HSE06 predicts that Hf$_3$Ag$_2$AuZn$_6$ in #71 has a K$_0$ of 113 GPa.
EV93 predicts that MgCaO$_2$ in #166 (-2.4% biaxial strain in the (0001) plane) has a one-third of the trace of the high-frequency dielectric tensor of 3.483, a directionally averaged long-wavelength refractive index of 1.866 and a refractive index difference n$_e$ − n$_o$ of 0.018.
r²SCAN predicts that NaZnAs in P4/nmm has a density of 4.503 g cm⁻³, a mean distance to the closest neighbouring atom of 2.726 angstrom, a lattice parameter a of 4.139 angstrom, a c-axis lattice parameter of 7.030 angstrom and an average of the 4 shortest interatomic distances from the Zn site of 2.575 angstrom. Experimentally, it has a = 4.176 Å.
GGA-PBEsol gives In$_5$Ga$_2$Sb$_3$As$_4$ in #160 (-3.6% uniaxial strain along [0001], other dimensions held) a lowest Γ-point phonon frequency excluding acoustic modes (imaginary reported as negative) of 19.94 cm-1.
r2SCAN+D3(BJ) gives TiPtS2Se2 in P-3m1 (at 1.5 GPa) a volume per atom of 19.5 Å^3/atom.
r²SCAN predicts that Sn$_3$SiGe$_4$ in #38 (+1% biaxial strain in the (100) plane, other dimensions held) has a D(E) averaged from about 0.2 eV below to about 0.2 eV above E$_F$ of 0.054 states/eV per atom, a strain energy per atom of 2.406 meV atom⁻¹ and a mean in-plane stress (negative in compression) of 1.367 GPa.
PET-OMat-S (machine-learned potential) predicts that AlBNP in Pmc21 (+3% biaxial strain in the (001) plane) has a volume per atom of 12.2 Å^3/atom.
GGA-PBEsol gives ScAgGa in Amm2 a volume per atom of 17.9 Å^3/atom.
HSE06 gives A15 V$_3$Au in #223 (-1.6% biaxial strain in the (110) plane) a volume per atom of 13.8 Å^3/atom. Measurements on unstrained V3Au (Pm-3m) find a volume of 15.57 Å³/atom (diffraction).
r2SCAN+rVV10 gives Ti$_2$Pd$_2$GeSi in #160 a volume per atom of 16.8 Å^3/atom.
r²SCAN gives Rb$_2$K$_3$NaO$_2$Te in #25 a density of 2.629 g cm⁻³, a mean distance to the closest neighbouring atom of 2.661 angstrom, a lattice parameter a of 5.288 angstrom, a b-axis length of 5.435 angstrom, a c-axis lattice parameter of 10.35 angstrom and an average of the 2 shortest interatomic distances from the Na site of 2.169 angstrom.
GGA-PBEsol predicts that Ag$_5$Li in #47 has a lowest Γ-point phonon frequency excluding acoustic modes (imaginary reported as negative) of 40.05 cm-1.
r²SCAN gives Hf$_3$ZrO$_8$ in #115 (-1.5% biaxial strain in the (100) plane) a strain energy per atom of 4.934 meV atom⁻¹ and a mean in-plane stress (negative in compression) of -4.876 GPa.
HSE06 gives Be4ZnCdSe6 in P1 a highest Gamma-point phonon wavenumber of the calculated cell of 524.7 cm-1 and an E$_{mix}$ (ref. Be$_2$ZnSe$_3$ and Be$_2$CdSe$_3$, both Cc) of 4.821 meV atom⁻¹.
MACE-MPA-0 (machine-learned potential) predicts that NbCuAg in P63/mmc has a G$_{Hill}$ of 49.18 GPa, a Hill-averaged Young's modulus of 134.2 GPa, a highest Gamma-point phonon wavenumber of the calculated cell of 211.5 cm-1, an E$_{mix}$ (ref. NbCu$_2$ and NbAg$_2$, both P6/mmm) of 30.33 meV atom⁻¹, a VRH Poisson's ratio of 0.365 and a longitudinal wave velocity of the polycrystalline aggregate of 4.969 km/s.
N12 gives LaAg$_2$Zn in #166 (on the lattice of SrAg2Zn) a theoretical band gap of 0.00 eV.